Calculated properties

## alpha-samarium
revPBE results
longitudinal speed of sound: 2.99 km/s
transverse speed of sound: 1.76 km/s
Debye temperature: 177 K
experiment: longitudinal speed of sound 2.89 km/s, transverse speed of sound 1.618 km/s (293 K), Debye temperature 147 K (calorimetric)

## γ-indium monoselenide (R3m)
LAK results
volume: 32 Å³ per atom

## MoO$_{7}$TeZn$_{2}$ (P2$_{1}$)
vdW-DF2 results
volume: 16 Å³ per atom
experiment: volume 14.14 Å³/atom (293 K, diffraction)

## Ag$_{3}$Ba$_{4}$Ge$_{20}$ (Pm-3n)
LDA results
volume: 23 Å³ per atom
experiment: volume 23.59 Å³/atom (diffraction)

## strontium lithium nitridoaluminate (LiSrAl$_{3}$N$_{4}$) (P-1), structure from r2SCAN relaxation
G0W0@r2SCAN results
computed least direct gap: 5.13 eV

## Bi$_{2}$I$_{4}$O$_{13}$ (P2$_{1}$2$_{1}$2$_{1}$)
r²SCAN results
volume: 16 Å³ per atom
experiment: volume 15.62 Å³/atom (163 K, diffraction)

## antimony arsenide (SbAs) (R3m)
PBE results
lattice constant a: 4.103 Å
lattice constant c: 11.043 Å
experiment: a = 4.066, c = 10.889 Å (single crystal, 295 K, single-crystal X-ray diffraction)

## rock-salt CaTe (Fm-3m)
LAK results
energy of formation: -1.8 eV per atom
experiment: formation enthalpy -65 kcal/mol (NaCl type, 298 K)

## wolframite-type zinc tungstate
B3LYP results
elastic constant C33: 283 GPa
elastic constant C44: 53.2 GPa
elastic constant C66: 7.2 GPa

## cotunnite-type strontium hydride
LDA results
volume: 14 Å³ per atom
experiment: volume 14.93 Å³/atom (293 K, diffraction)

## Os (P63/mmc)
RPBE results
volume: 14 Å³ per atom
experiment: volume 13.98 Å³/atom (diffraction)

## tetragonal barium peroxide
RPBE results
computed least direct gap: 2.53 eV

## monoclinic cesium dihydrogen phosphate (P2$_{1}$/m)
MS2 results
lattice constant a: 4.973 Å
lattice constant b: 6.309 Å
lattice constant c: 7.973 Å
cell angle β: 109.04 degrees
experiment: a = 7.912, b = 6.383, c = 4.882 Å (295 K, on the paper's own axes)

## Sr-122 (SrFe$_{2}$As$_{2}$) (I4/mmm)
HSE06+D3 results
spin moment of Fe: 3.18 μB
experiment: ordered moment 0.94 μB (for Fe)

## rutile germanium dioxide (P4$_{2}$/mnm)
r2SCAN+D4 results
elastic constant C33: 593 GPa
elastic constant C44: 161 GPa
elastic constant C66: 268 GPa
experiment: C33 599.4 GPa (rutile structure, 298 K), C44 161.5 GPa (rutile structure, 298 K), C66 258.4 GPa (single crystal, ultrasonics)

## alpha-sodium antimony disulfide, structure from r2SCAN relaxation
an optimally tuned hybrid with spin-orbit coupling results
computed band gap: 1.8 eV
experiment: band gap 1.73 eV (monoclinic, powder, 300 K, UV-Vis diffuse reflectance)

## α-titanium(III) oxide
vdW-DF2 results
net moment: 0.0 μB per atom

## rock-salt CrN (Fm-3m)
PBEsol results
energy of formation: -0.6 eV per atom
experiment: formation enthalpy -28.2 kcal/mol (rock salt (B1), 298 K)

## orthorhombic osmium diboride (Pmmn)
PBE+D3 results
isotropic shear modulus: 182 GPa
isotropic Young's modulus: 460 GPa
isotropic Poisson's ratio: 0.266
elastic constant C11: 569 GPa
elastic constant C12: 186 GPa
elastic constant C13: 128 GPa
experiment: Young's modulus 410 GPa

## PbVO2(SeO3)F (Pbca)
SCAN results
lattice constant a: 8.139 Å
lattice constant b: 12.918 Å
lattice constant c: 9.820 Å
experiment: a = 8.147, b = 13.026, c = 9.812 Å (293 K, diffraction, on the paper's own axes)

## rocksalt barium oxide (Fm-3m)
r2SCAN+D3 results
isotropic shear modulus: 38.0 GPa
isotropic Young's modulus: 98.1 GPa
isotropic Poisson's ratio: 0.290
elastic constant C11: 138 GPa
elastic constant C12: 48.2 GPa
elastic constant C13: 48.2 GPa
experiment: shear modulus 35.4 GPa, Poisson's ratio 0.256 (rock salt, single crystal, 298 K, Hill average from single-crystal constants, ultrasonic pulse), C11 125.7 GPa (single crystal, 293 K, ultrasonic), C12 50.03 GPa (rock salt, 298 K)

## yttrium dialuminide (YAl$_{2}$) (Fd-3m)
r2SCAN+D4 results
volume: 20 Å³ per atom

## tetragonal barium carbide
HSEsol results
computed least direct gap: 3.29 eV

## S$_{4}$TaTl$_{3}$ (I-43m)
B3LYP results
volume: 32 Å³ per atom
experiment: volume 28.20 Å³/atom (diffraction)